Computed values

Ta2WCN2 in Amm2 was studied in GGA-PBEsol, where its E_form equals -1.0 eV/atom.
ZrMoSeTe3 in Pm was studied in GGA-PBEsol (remark: doubtful: it includes the strain energy of another functional's geometry), where its E_form equals -0.6 eV/atom.
BaO3Pb in Imma, orthorhombic was studied in SevenNet-0 (machine-learned potential), where its E_form equals -1.7 eV/atom.
C3HfNbTa in Imm2, orthorhombic was studied in RPBE (remark: doubtful: it includes the strain energy of another functional's geometry), where its E_form equals -0.8 eV/atom.
beta-Ge3N4 in P63/m was studied in GGA-PBE (remark: doubtful), where its E_form equals 0.0 eV/atom. When Ge3N4 (phase not stated) is measured, the formation enthalpy is -61.9 kJ/mol (298 K).
Within LDA, HfTe2 in P-3m1 is found to have an E_form of -0.8 eV/atom.
BN in F-43m was studied in RPBE (remark: doubtful: it includes the strain energy of another functional's geometry), where its E_form equals -1.0 eV/atom. As measured, it has a formation enthalpy of -266.9 kJ/mol (powder, 298.15 K, fluorine bomb calorimetry).
PdSTe in Pca21, orthorhombic was studied in LDA (remark: doubtful: it includes the strain energy of another functional's geometry), where its E_form equals -0.3 eV/atom.